(CH7N4)(N2SO2F5) (P-1): theory against experiment

Volume
- calculated, r²SCAN+rVV10: 9.26 Å³/atom
- calculated, r²SCAN+D3(BJ): 9.465 Å³/atom
- calculated, rVV10: 9.656 Å³/atom
- expt.: 10.11 Å³/atom (293 K, diffraction)